Computed values

ZnGa3ON3 (R3m) was studied in HSE06, where its computed least direct gap equals 2.47 eV and its computed band gap with spin-orbit coupling equals 2.46 eV. Ti2Sn3O10 (Cmm2) was studied in HSE06, where its computed least direct gap equals 3.65 eV, its computed band gap with spin-orbit coupling equals 3.65 eV, its density equals 5.98 g/cm³ and its energy above competing phases equals 39 meV/atom. VFeSb (F-43m) was studied in r²SCAN, where its computed least direct gap equals 1.23 eV. Within HSE06, PdSe5 (R-3) is found to have a computed least direct gap of 1.98 eV, a density of 3.98 g/cm³ and an energy above competing phases of 56 meV/atom. KH (Cmcm) was studied in HSE06, where its computed least direct gap equals 4.12 eV. Within HSE06, MgNbO3 (R3c) is found to have a computed least direct gap of 1.30 eV, a density of 4.95 g/cm³ and an energy above competing phases of 129 meV/atom. Within HSE06, ScAlO3 (P63cm) is found to have a computed least direct gap of 6.34 eV and a density of 3.90 g/cm³. In experiments on ScAlO3 (perovskite, Pnma), the density is 4.28 g/cm³. Mg2Ge3O8 (P63mc) was studied in HSE06, where its computed least direct gap equals 4.83 eV and its computed band gap with spin-orbit coupling equals 4.79 eV. Within HSE06, NaCu2SbSe4 (I-42m) is found to have a computed least direct gap of 1.15 eV, a density of 4.77 g/cm³ and an energy above competing phases of 18 meV/atom. BaTeF (P21/c) was studied in r²SCAN, where its computed least direct gap equals 1.21 eV. Within r²SCAN, MoOF4 (P4/n) is found to have a computed least direct gap of 4.22 eV. Within HSE06, arsenopyrite-type OsAsS is found to have a computed least direct gap of 2.17 eV and a computed band gap with spin-orbit coupling of 1.74 eV. Experiment gives OsAsS (P21/c) a band gap of 1.3 eV (powder, 300 K, optical). cubic antiperovskite Sr3SiO (Pm-3m) was studied in r²SCAN+rVV10, where its computed least direct gap equals 0.05 eV. Experiment gives Sr3SiO (Pnma) a band gap of 0.84 eV (powder, diffuse reflectance). HfSi (F-43m) was studied in HSEsol, where its computed least direct gap equals 0.44 eV, its computed band gap with spin-orbit coupling equals 0.34 eV, its density equals 6.29 g/cm³ and its energy above competing phases equals 1506 meV/atom. Measurements on HfSi (Pnma) find a density of 10.28 g/cm³ (X-ray). LiNbO3-type ZnTiO3 (R3c) was studied in HSE06, where its computed least direct gap equals 4.64 eV. As measured, ZnTiO3 (R-3) has a band gap of 3.1 eV. Within HSE06, Sr4Ta2O9 (P-3c1) is found to have a computed least direct gap of 5.79 eV, a computed band gap with spin-orbit coupling of 5.79 eV, a density of 6.21 g/cm³ and an energy above competing phases of 34 meV/atom. When Sr4Ta2O9 (cubic) is measured, the band gap is 4.81 eV (powder).